Simulation summary

PBE run on trigonal AlB5N6 (P3m1, no. 156), +1% uniaxial strain along [1-100] finished: lattice parameter along the a axis = 2.672 Å, c lattice constant = 13.20 Å, density = 3.377 g/cm³, average nearest-neighbor distance = 1.582 Å, minimum first-shell distance around Al = 1.744 Å, d_max from Al to its first coordination shell = 1.909 Å
PET-OMat-S (machine-learned potential) run on rhombohedral MgPbSeTe (R3m, no. 160) finished: volume per atom = 28 Å3/atom
PET-OMat-S (machine-learned potential) run on orthorhombic V2Se5 (Pbam, no. 55) finished: formation enthalpy = -0.3 eV per atom
rSCAN run on rhombohedral Ni3CdCs4F12 (R-3m, no. 166) finished: net magnetization = 0.3 μ_B/atom
r2SCAN run on Ag (Fm-3m) finished: bulk modulus B = 103 GPa; vs expt.: bulk modulus = 100 GPa (fcc, commercial purity)
r2SCAN run on Sn3GeO8 (Pmmm) (remark: doubtful: it includes the strain energy of another functional's geometry) finished: energy relative to the ordered Immm structure = 19.93 meV/atom
PBEsol run on tetragonal SnHfPb2O6 (P4/mmm, no. 123) finished: volume per atom = 14 Å3/atom
PET-OMAD-S (machine-learned potential) run on monoclinic ordered Hf0.5Zr0.5O2 (Pc, no. 7), -0.75% biaxial strain in the (100) plane finished: volume per atom = 11 Å3/atom
PBEsol run on TaFe2 (P63/mmc) (remark: doubtful: it includes the strain energy of another functional's geometry) finished: formation enthalpy = -0.2 eV per atom; vs expt.: formation enthalpy = -13.8 kcal/mol (298 K)
MACE-MPA-0 (machine-learned potential) run on full-Heusler GaFeCo2 finished: volume per atom = 12 Å3/atom; vs expt.: volume = 11.80 Å³/atom (diffraction)
PBE run on trigonal Ge11C (P3m1, no. 156) finished: volume per atom = 22 Å3/atom
PET-OMAD-S (machine-learned potential) run on CdHgZn2Te4 (R3m) (remark: without LO-TO splitting) finished: highest phonon wavenumber at q = 0 (without LO–TO splitting) = 184 cm^-1
WC run on LiPbBi (F-43m) finished: DOS near E_F (about ±0.2 eV) = 0.264 states/eV per atom, average Fermi velocity = 5.361 10⁵ m/s
PET-MAD-S 1.6 (machine-learned potential) run on beta-tritin tetranitride (P63/m, no. 176) finished: formation enthalpy = 0.2 eV per atom
SevenNet-l3i5 (machine-learned potential) run on Hf2GeSiO8 (C2/m) finished: volume per atom = 11 Å3/atom
PBE+D3(BJ) run on Sb2STe2 (R3m), at 6 GPa finished: volumetric change = -9.598 %
HSE06@PBE run on In2Al2BAs5 (Cm) finished: calculated minimum direct energy gap = 1.048 eV
RPBE run on tetragonal YTaO4 (yttrium orthotantalate) (P-4m2, no. 115) finished: volume per atom = 12 Å3/atom; vs expt.: YTaO4 (P2/c): volume = 12.25 Å³/atom (diffraction)
PBE run on orthorhombic Fe3Lu2Si5 (Ibam, no. 72) (remark: without LO-TO splitting) finished: highest phonon wavenumber at q = 0 (without LO–TO splitting) = 439 cm^-1
PET-MAD-S 1.6 (machine-learned potential) run on tetragonal Ga2InPSb2 (I-4m2, no. 119) finished: Voigt–Reuss–Hill shear modulus = 28.12 GPa, E_VRH = 71.57 GPa, elastic stiffness constant C11 = 94.41 GPa, elastic stiffness constant C12 = 22.90 GPa, elastic stiffness constant C13 = 39.40 GPa, elastic stiffness constant C33 = 80.30 GPa
GFN1-xTB (tight binding) run on trigonal PbSi5C6 (P31m, no. 157) (remark: without LO-TO splitting) finished: highest phonon wavenumber at q = 0 (without LO–TO splitting) = 803 cm^-1
Stillinger-Weber (force field) run on trigonal HgCd5S2Se4 (P3m1, no. 156) finished: elastic stiffness constant C44 = 28.69 GPa, Poisson's ratio (Voigt–Reuss–Hill average) = 0.262, polycrystalline longitudinal elastic wave velocity v_l = 4.069 km/s, transverse sound velocity v_t of the polycrystalline aggregate = 2.311 km/s, θ_D from elastic constants = 255.7 K
LDA run on orthorhombic WTiSi4 (Amm2, no. 38) finished: DOS near E_F (about ±0.2 eV) = 0.573 states/eV per atom
r2SCAN run on orthorhombic SnC2O6 (C222, no. 21) finished: m_e* = 0.66 m_e